First-principles data

compound  space group  system  functional  remark  result  experimental value
fluorite-type PbO2  -  -  DFT-HSE06  -  E_form -0.58 eV atom⁻¹  PbO2 (plattnerite, P42/mnm): formation enthalpy -277.4 kJ/mol, or -0.9584 eV/atom (298.15 K)
LaCo2SbAs  Fmm2  -  DFT-PBEsol  -  V/N 18.1 Å^3/atom  -
Ta3PtB4 (tantalum platinum boride)  Pmmm  -  r2SCAN+SOC  -  E_form -0.73 eV atom⁻¹  -
Ga3AlN2P2  P3m1  -  DFT-PBEsol  -  elastic constant C33 255.7 GPa; elastic constant C44 49.92 GPa; ν (Hill average) 0.292; Vickers hardness (empirical model) 8.112 GPa; polycrystalline longitudinal elastic wave velocity v_l 6.461 km/s; polycrystalline shear wave velocity 3.504 km/s  -
3R-AgAlO2  -  +0.5% (0001) biaxial strain  DFT-r2SCAN  -  V/N 11.1 Å^3/atom  unstrained AgAlO2 (P63/mmc): volume 11.09 Å³/atom (diffraction)
Li2TlPO4  I-42m  -1.5% axial strain along [100] at fixed cross-section  LDA+SOC  without LO-TO splitting  highest phonon wavenumber at q = 0 (without LO–TO splitting) 992 1/cm  -
Hg2Zn4S5Se  R3m  +2% biaxial strain in (0001), no Poisson relaxation  CAM-B3LYP  -  computed VBM–CBM gap 4.01 eV  -
Gd3GaO6 (gadolinium gallium oxide)  R3  -  DFT-PBEsol  -  G_H 54.18 GPa; E_VRH 144.3 GPa; ω_max(Γ) of the simulation cell 601.2 1/cm; largest local spin magnetic moment μ_spin 6.859 μ_B; mixing energy relative to Ga2O3 and Gd2O3 in the R-3c structure 59.47 meV/atom; ν (Hill average) 0.331  -
Sc4O4I3Br  Cm  -  HSE06+D3(BJ)  -  E_form -3.01 eV atom⁻¹  -
BeCd4S5 (beryllium cadmium sulfide)  I-4  -  DFT-r2SCAN  -  cell parameter a 8.921 angstrom; cell parameter along the c axis 5.691 angstrom; ρ_calc 4.538 g/cm³; avg. NN distance r_NN 2.333 angstrom; shortest Be–neighbor distance in the first coordination shell 2.137 angstrom; d_max from Be to its first coordination shell 2.137 angstrom  -
Ba3Lu2O6 (barium lutetium oxide)  I4/mmm  -  DFT-HSE06  -  computed smallest valence-to-conduction band gap at the same k-point 3.869 eV; hole eff. mass (directional harmonic avg.) 1.522 m_e  -
Ti2Mo3WC3 (titanium molybdenum tungsten carbide)  P3m1  -  SOGGA  -  near-Fermi-level density of states (DOS, window half-width ≈ 0.2 eV) 0.501 states/eV per atom  -
MgZn4Te2Se3  Cm  -  DFT-PBEsol  doubtful: two programs disagree under PBEsol  hole eff. mass (directional harmonic avg.) 0.239 m_e  -
V6SnSb (vanadium tin antimonide)  Pm-3  -  PET-OMat-S (machine-learned potential)  -  G_H 47.38 GPa; E_VRH 128.8 GPa; elastic constant C11 226.8 GPa; elastic constant C12 116.4 GPa; elastic constant C44 42.79 GPa; ν (Hill average) 0.360  -
Zr-Zn-Al compound ZrZnAl2  P4/mmm  -  DFT-PBEsol  doubtful  avg. Fermi velocity v_F 8.042 10⁵ m/s  -
Hf4GaSnN2  P-6m2  -  WC  -  near-Fermi-level density of states (DOS, window half-width ≈ 0.2 eV) 0.398 states/eV per atom  -